DFT results

Compound  Symmetry  Case  observed  Functional  Remark  Result
tetragonal ZrTiCo6Al4  I4/mmm  -  -  DFT (r2SCAN)  -  ΔEf -0.44 eV/atom
monoclinic Si2GeC  Cm  -  -  DFT (r2SCAN)  doubtful  directionally averaged resistivity–mean free path product 10.36 10⁻¹⁶ Ω m²
Cs2RbTlCl4  I4/mmm  -  -  r²SCAN+D3(BJ)-ATM  -  average electronic part of the relative permittivity 2.673; long-wavelength index of refraction (isotropic average) 1.635; optical birefringence (extraordinary minus ordinary) -0.012
Mg2SeTe  I-42d  -1.5% biaxial strain in the (100) plane  -  DFT (r2SCAN)  -  theoretical E_gap 3.02 eV
hexagonal HfZr2N3  P-6m2  -  -  HSE12s  -  mean density of states in a window of roughly ±0.4 eV centred on EF 0.203 states/eV per atom
delafossite LaCuO2  -  [11-20] axis strained uniaxially by +1%  -  DFT-LDA  -  theoretical E_gap 2.30 eV
tetragonal Zr3NbN4  I4/mmm  -  -  hybrid DFT (HSE06)  -  volume 11.5 Å³ per atom
rhombohedral YIr2Zn  R3m  -  -  optB86b-vdW  -  mean density of states in a window of roughly ±0.2 eV centred on EF 0.670 states/eV per atom; mean magnitude of the group velocity on the Fermi surface 3.179 10⁵ m/s
rhombohedral Ba3CaSi8  R32  -  -  HISS  -  longitudinal acoustic velocity (polycrystalline average) 5.512 km s⁻¹; transverse elastic wave velocity in the polycrystal 3.261 km s⁻¹; Debye temperature from elastic constants 372.4 K
trigonal In5AlP6  P3m1  -  -  hybrid DFT (HSE06)  -  CBM effective mass 0.11 mₑ
tetragonal MgTiCuIn  P4mm  -  -  SG4  -  ρλ perpendicular to the c-axis 13.38 10⁻¹⁶ Ω m²; bulk resistivity × MFP, c direction 15.42 10⁻¹⁶ Ω m²
tetragonal Fr2NbSeCl5  I4mm  [001] axis strained uniaxially by -1.5%  -  PET-MAD-S 1.6 (machine-learned potential)  -  volume 31.7 Å³ per atom
Tl2CuAgS2  P-4m2  -  -  SCAN+rVV10  doubtful: it includes the strain energy of another functional's geometry  enthalpy of mixing ΔH_mix from the P4/nmm end members TlCuS and TlAgS 47.30 meV per atom
FeNi2Ge  Fm-3m  -  FeNi2Ge (alloy, Pm-3m): formation enthalpy = -103.2 kJ/mol (high-temperature direct reaction calorimetry)  optB88-vdW  doubtful: it includes the strain energy of another functional's geometry  ΔEf -0.06 eV/atom
monoclinic In4AsP3  Cm  -  -  hybrid DFT (HSE06)  -  volume 26.4 Å³ per atom
trigonal LaAgSeS  P3m1  -  -  AM05  -  ΔEf -1.28 eV/atom
tetragonal Ba3AlO5  I4/mcm  -  -  vdW-DF3-opt2  -  mean density of states in a window of roughly ±0.4 eV centred on EF 0.837 states/eV per atom
tetragonal Cu2CdGeS4  I-42m  -  Cu2CdGeS4 (orthorhombic wurtzite-like, Pmn21): band gap = 2.05 eV (quoted from earlier experiment)  DFT (PBEsol)  -  theoretical E_gap 0.42 eV
GaAl3SbAs3  R3m  -  -  DFT (PBEsol)  -  lowest zone-centre optic mode frequency (negative when imaginary) 43.11 cm^-1
V2AlC MAX phase  P63/mmc  +4.5% uniaxial strain along [1-100], other dimensions held  -  SCAN+rVV10  -  mean density of states in a window of roughly ±0.2 eV centred on EF 0.579 states/eV per atom; total energy per atom referenced to zero strain 25.18 meV per atom; applied uniaxial stress (σ > 0 for tension) 14.31 GPa
tetragonal LaAgOSe  P4/nmm  [001] axis strained uniaxially by -1%  -  r²SCAN+D3(BJ)-ATM  -  lowest zone-centre optic mode frequency (negative when imaginary) 46.00 cm^-1; average electronic part of the relative permittivity 6.774; long-wavelength index of refraction (isotropic average) 2.603
stannite BeCu2SnS4  -  -  -  DFT (PBEsol)  without LO-TO splitting  highest optical phonon frequency at Γ 562 cm^-1
trigonal Mg2HgCd3S3Te3  P31m  -  -  SevenNet-l3i5 (machine-learned potential)  -  K0 41 GPa
tetragonal K2Cd2F4BrCl  I4mm  -  -  SevenNet-0 (machine-learned potential)  -  ΔEf -2.11 eV/atom